DFT results

According to PBEsol+D3(BJ), a (11-20) slab of MgHg$_{2}$S$_{3}$ (P3m1) (4.1 Å film) has an ionization energy of 6.0 eV.
At the PBE level, a film with its surfaces parallel to the (110) planes of MgSiN$_{2}$ (about 10 Å thick (on the ordered crystal's own axes)) shows an ionization energy of 5.3 eV.
According to r2SCAN, an atomically thin sheet of W$_{2}$Te$_{3}$S (Cm) (2 layers) (remark: doubtful) has an ionization energy of 4.9 eV.
At the PBEsol level, a (0 0 1) slab of BiF$_{3}$ (Pnma) (7.6 Å film) shows an ionization energy of 7.7 eV.
Experiment gives SnSe (orthorhombic (GeS-type, Pnma)) an ionisation energy of 4.92 eV ((100) face, XPS secondary cut-off). At the optB86b-vdW level, a sheet of α-SnSe (Pnma) (1 layer) shows an ionization energy of 4.4 eV.
According to PBE, a (0 0 1) slab of β-TaNO (P2$_{1}$/c) (10.3 Å film) has an ionization energy of 6.9 eV.
According to PBE, a (0 1 0) slab of monoclinic ZrO$_{2}$ (P2$_{1}$/c) (5.2 Å film) has an ionization energy of 3.9 eV.
According to PBE+D3, a film with its surfaces parallel to the (11-20) planes of GaP (about 8 Å thick, with N for the outermost P) has an ionization energy of 5.1 eV.
According to r2SCAN, a film with its surfaces parallel to the (110) planes of HgSe (about 9 Å thick, with S for the outermost Se) has an ionization energy of 5.7 eV.
At the PBEsol level, a (11-20) slab of alpha-GeTe (12.5 Å film) shows an ionization energy of 4.7 eV.
According to PBE, the (001) surface of HfGeO4 (I41/a) (8.0 Å film) has an ionization energy of 7.5 eV.
At the r2SCAN+D3(BJ) level, an atomically thin sheet of orthorhombic SiP (Cmc2$_{1}$) (2 layers) shows an ionization energy of 5.7 eV.